First-principles data

With HSE06@PBE, we obtain for ordered Mg0.25Zn0.75O in No. 8 ([001] axis strained uniaxially by +0.5%) a theoretical smallest direct gap of 3.116 eV. Experiment gives Mg0.25Zn0.75O (alloy, wurtzite, P63mc) a band gap of 3.8 eV (film, 300 K, optical absorption).